Computed values

According to DFT (PBEsol), Cd3F2Br2Cl2 [Fmmm] (under uniaxial strain of +1% in the [010] direction) has a minimum optical phonon frequency ω_min at the Γ point (imaginary modes negative) of -26.38 cm-1 and a one-third of the trace of the high-frequency dielectric tensor of 3.145.

According to revTPSS, Ge11C [Cm] has a D(E) averaged from about 0.4 eV below to about 0.4 eV above E_F of 0.095 states/eV per atom.

At the PET-OMat-S+D3(BJ) (machine-learned potential) level, CdAlInTe4 [I-4] (under 3 GPa pressure) shows a mean atomic volume of 30.4 Å^3/atom.

At the DFT (PBEsol) level, LiAg7 [Fm-3m] (+4.5% shear deformation between [001] and [110]) shows a strain energy E_s of 6.281 meV atom⁻¹ and a shearing stress of 2.625 GPa.

At the r2SCAN meta-GGA level, Ga4C [P-43m] (under 2 GPa pressure) shows a mean atomic volume of 15.4 Å^3/atom.

At the PET-OMat-S (machine-learned potential) level, ScCuCdAl [F-43m] shows a shear modulus (VRH average) of 33.69 GPa, a polycrystalline Young's modulus (Hill) of 88.62 GPa, a second-order elastic constant C11 of 99.61 GPa, a second-order elastic constant C12 of 70.03 GPa, a second-order elastic constant C44 of 57.90 GPa and a Hill-averaged Poisson ratio of 0.315.

According to GFN1-xTB (tight binding), CdPt7 [Fm-3m] (remark: without LO-TO splitting) has a maximum zone-center phonon frequency (no LO-TO splitting) of 159 cm-1.

According to DFT (PBEsol), TiO2 [P42/nmc] (under 8 GPa pressure) has an effective mass of electrons of 0.65 m₀. Experiment gives TiO2 (anatase, I41/amd) at ambient pressure an electron mass of 1 m_e (smallest effective mass, slightly oxygen-deficient).

At the PET-OMat-S (machine-learned potential) level, B2 PtMn [Pm-3m] (at 10 GPa) shows a mean atomic volume of 14.2 Å^3/atom. Experiment gives PtMn (P4/mmm) at ambient pressure a volume of 14.66 Å³/atom (diffraction).

At the PW91 level, GeHf2O6 [C222] (-2% biaxial strain in the (100) plane) shows an effective mass of electrons of 0.66 m₀.

According to DFT (PBEsol), Sr3BPO3 [P63/mmc] has a calculated minimum direct band gap of 2.280 eV.

At the DFT-LDA level, K4SnS4 [P-43m] shows a minimum optical phonon frequency ω_min at the Γ point (imaginary modes negative) of 44.88 cm-1.

According to Stillinger-Weber (force field), CdHgZnTe3 [P3m1] (-2.4% equibiaxial strain in (0001)) has a strain energy E_s of 9.943 meV atom⁻¹ and an avg. in-plane stress (+ = tension) of -2.087 GPa.

At the EAM (force field) level, W3Re [P2/m] (-1% equibiaxial strain in (001)) shows a strain energy E_s of 9.338 meV atom⁻¹ and an avg. in-plane stress (+ = tension) of -10.64 GPa.

According to DFT (PBEsol), InGaAl2O6 [Cm] (+3% biaxial strain in the (010) plane) has a length of lattice vector a of 12.69 angstrom, a cell parameter along the b axis of 3.021 angstrom, a cell parameter along the c axis of 6.068 angstrom, a crystal density of 4.909 g/cm³, a mean nearest-neighbour distance of 1.873 angstrom and a minimum first-shell distance around O of 1.787 angstrom.

At the PBE+D3(BJ) level, Cu2CdSnO4 [P-3m1] (under 1 GPa pressure) shows a change in cell volume of -1.848 %.

At the DFT (PBE) level, CdI2-type HfSe2 (remark: doubtful: the gap is so narrow that the bands may be inverted) shows an effective mass of electrons of 0.39 m₀.

At the vdW-DF-cx level, YSc2GaN4 [C2/m] (-3.6% axial strain along [001] at fixed cross-section) (remark: doubtful: the gap is so narrow that the bands may be crossed or inverted) shows a calculated energy gap of 0.13 eV.

According to r²SCAN+rVV10, PbCdI4 [P3m1] has a formation energy from the elements of -0.98 eV per atom.

At the PBE+D3(BJ) level, Al2AsP [P-6m2] shows a formation energy from the elements of 0.09 eV per atom.

According to DFT (PBE), BaSc2NbO6 [R32] (using the SrSc2NbO6 cell parameters) has a mean nearest-neighbour distance of 2.025 angstrom and a mean distance d_avg of the 3 nearest atoms from the Ba site of 2.501 angstrom.

At the DFT (PBE) level, GaInAsSb [P3m1] (+0.75% biaxial strain in the (0001) plane) shows a length of lattice vector a of 4.418 angstrom, a cell parameter along the c axis of 21.45 angstrom, a crystal density of 5.239 g/cm³, a mean nearest-neighbour distance of 2.642 angstrom, a minimum first-shell distance around Sb of 2.681 angstrom and a longest Sb bond length in the first coordination shell of 2.871 angstrom.

At the DFT (PBEsol) level, ScAlO3 [I4/mcm] shows a formation energy from the elements of -3.21 eV per atom.

At the DFT (PBEsol) level, ZnTiCo6C2 [P4/mmm] shows a mean atomic volume of 10.2 Å^3/atom.

At the SevenNet-l3i5 (machine-learned potential) level, Rb3As5O9 [P31m] shows a shear modulus (VRH average) of 5.89 GPa, a polycrystalline Young's modulus (Hill) of 15.46 GPa, a second-order elastic constant C11 of 22.80 GPa, a second-order elastic constant C12 of 11.84 GPa, a second-order elastic constant C13 of 6.17 GPa and a second-order elastic constant C33 of 29.63 GPa.

At the DFT (PBE) level, CdZn3S4 [Amm2] shows an effective mass of electrons of 0.15 m₀.

According to CHGNet 0.3.0 (machine-learned potential), B1 InN (using the ZrN cell parameters) has a bulk modulus B of 220 GPa. In experiments on unstrained InN (rocksalt, Fm-3m), the bulk modulus is 170 GPa.

At the SCAN level, YAlO3 [R32] (under uniaxial strain of -2% in the [0001] direction) shows an effective mass of electrons of 0.54 m₀.

At the r2SCAN meta-GGA level, KNaInHg [P4/nmm] shows a mean atomic volume of 31.0 Å^3/atom.

At the MACE-MPA-0 (machine-learned potential) level, HfTiSe4 [R-3m] shows a formation energy from the elements of -0.91 eV per atom.

According to DFT (PBE), TiTa8AlC6 [P-6m2] has a mean atomic volume of 13.1 Å^3/atom.

At the rev-vdW-DF2 level, PtMnSTe [R3m] shows a mean atomic volume of 21.5 Å^3/atom.